* tetragonal Rb2TlInSe4 [I-42m, tetragonal]: r2SCAN+rVV10 magnetic moment 0.00 μB per atom
* tetragonal Ba2ZrS4 [I4/mmm, tetragonal]: DFT (r2SCAN) theoretical lowest direct bandgap 1.08 eV
* monoclinic MgAl2H8 [C2/m, monoclinic]: DFT (r2SCAN) heat of formation -0.10 eV/atom [lab value: MgAl2H8 (P-3m1): formation enthalpy -80.33 kJ/mol (powder, Calvet microcalorimetry)]
* orthorhombic UIrGe [Pnma, orthorhombic]: the Hubbard-I limit (on PBEsol, with multiplets scaled as the lanthanides' are) Hubbard-I f-ion valence 4, energy to transfer an electron from the valence band to the f shell (Hubbard-I) 0.5 eV
* trigonal Zr2Ir2BiSb [P3m1, trigonal]: hybrid DFT (HSE06) theoretical lowest direct bandgap 1.52 eV
* tetragonal Cs4Cu3O4 [I-4, tetragonal]: r2SCAN+rVV10 atomic volume 23.1 A^3/atom
* tetragonal PbBiO2Br [P4/mmm, tetragonal]: r2SCAN+rVV10 mass per unit volume 8.69 g/cm³, E_coh per atom 3.93 eV/atom
* monoclinic CrSCl [P2/c, monoclinic]: r2SCAN+rVV10 site magnetic moment (max.) 2.63 Bohr magnetons, spontaneous magnetization 0.00 T, energetic preference for ferromagnetism over the lowest-lying alternative ordering -70 meV per magnetic atom
* monoclinic ordered Ga0.6Al0.4Sb0.2As0.8 [C2, monoclinic]: hybrid DFT (HSE06) theoretical band-gap energy 1.72 eV
* tetragonal Ta5NiSi2 [I4/mcm, tetragonal]: DFT (r2SCAN) magnetic moment 0.00 μB per atom
* cubic NH4F [P-43m, cubic]: diffusion Monte Carlo on cohesion (with LDA's fixed nodes, against r2SCAN+rVV10) ΔE_coh (DMC − DFT) -0.03 eV/atom
* Ag3Sb [P4/mmm]: DFT (r2SCAN) mass per unit volume 9.16 g/cm³, E_coh per atom 2.71 eV/atom, density of states at the Fermi energy 0.349 per eV per atom [lab value: Ag3Sb (dyscrasite): density 9.74 g/cm³ (natural mineral)]
* rhombohedral Ba3Cr2S6 [R-3m, rhombohedral]: DFT (r2SCAN) mass per unit volume 4.18 g/cm³, decomposition energy ΔEd (compound minus competing phases) 103 meV atom⁻¹, E_coh per atom 4.52 eV/atom
* Ni2TiO4 [Fd-3m]: r2SCAN+U theoretical band-gap energy 2.91 eV
* rhombohedral MnTcO3 [R3c, rhombohedral]: a learned potential, on a structure that the potential relaxed and DFT didn't MLIP-relaxed volume (no DFT relaxation) 10.94 A^3/atom, ΔEf with both energy and relaxation from an ML potential instead of DFT -1.706 eV/atom, MLIP energy above competing phases (MLIP-relaxed structure, no DFT relaxation) 44 meV atom⁻¹
* orthorhombic ReNi [Pmma, orthorhombic]: DFT (PBE) compression modulus 292 GPa
* rhombohedral Ce2Ni5Zn2 [R-3m, rhombohedral]: DFT (PBE) heat of formation -0.36 eV/atom
* orthorhombic Cs4CoS2I2 [Immm, orthorhombic], double counting: following, kelvin: 600: PBEsol+DMFT at 600 K, paramagnetic energy gap from paramagnetic DMFT 1.8 eV, DMFT long-time local moment along one axis in the paramagnetic state, maximum over sites 2.8 Bohr magnetons, largest instantaneous local magnetic moment along one axis from DMFT 2.84 Bohr magnetons
* HfNI [R-3m]: r2SCAN+rVV10 mass per unit volume 8.58 g/cm³, decomposition energy ΔEd (compound minus competing phases) 40 meV atom⁻¹, E_coh per atom 5.95 eV/atom
* orthorhombic Th2Ni2Sn [Cmmm, orthorhombic]: DFT (r2SCAN) magnetic moment 0.00 μB per atom
* cubic MoCl3 [Pm-3m, cubic]: r2SCAN+rVV10 heat of formation -0.98 eV/atom [lab value: MoCl3 (phase not stated): formation enthalpy -392.9 kJ/mol (298 K)]
* ReTcBr8 [Pc]: r2SCAN+rVV10 heat of formation -0.47 eV/atom
* trigonal Sc4Ir2Ga3 [P-3m1, trigonal]: DFT (PBE) atomic volume 18.6 A^3/atom
* monoclinic K2Mn3S4 [P2/c, monoclinic]: DFT (r2SCAN) site magnetic moment (max.) 4.08 Bohr magnetons, spontaneous magnetization 0.00 T, energetic preference for ferromagnetism over the lowest-lying alternative ordering -314 meV per magnetic atom